Simulation summary

Crystal & Space group & System & Theory & Remark & Result & experiment \\
\hline
hexagonal ε-niobium(III) nitride & - & started as P63/mmc & WC & doubtful: it includes the strain energy of another functional's geometry & energy relative to the WC-type phase 185.6 meV per atom & - \\
monoclinic Pt5RuGe2Si & Pm & -2% biaxial strain in the (100) plane & DFT-PBE & - & a-axis length 6.561 Å; unit-cell parameter b 3.680 Å; c 6.338 Å; crystal density 15.08 g/cm³; average nearest-neighbor distance ⟨dNN⟩ 2.431 Å; shortest Si–neighbor distance in the first coordination shell 2.344 Å & - \\
Zn6SeS2Te3 & P31m & - & DFT-PBEsol & without LO-TO splitting & ω_max(Γ) 301 cm^-1 & - \\
Sc2Al3BN6 & P3m1 & - & hybrid DFT (HSE06) & - & theoretical Eg 3.44 eV & - \\
trigonal In2CS & P3m1 & +1% biaxial strain in the (0001) plane & hybrid DFT (HSE06) & - & theoretical Eg 0.46 eV & - \\
orthorhombic CaCdF4 & Cmmm & - & DFT-PBEsol & doubtful & hole effective mass (harmonic mean over directions) 2.336 m_0 & - \\
PdIrGe & P63/mmc & at 4 GPa & DFT-PBEsol & - & electronic DOS in a window of about ±0.2 eV centered on the Fermi energy 0.521 states/eV per atom & - \\
monoclinic magnesium metasilicate & Cm & at 2.5 GPa & DFT (r2SCAN) & - & atomic volume 9.6 Å³/atom & MgSiO3 (Pbca) at ambient pressure: volume = 10.40 Å³/atom (diffraction) \\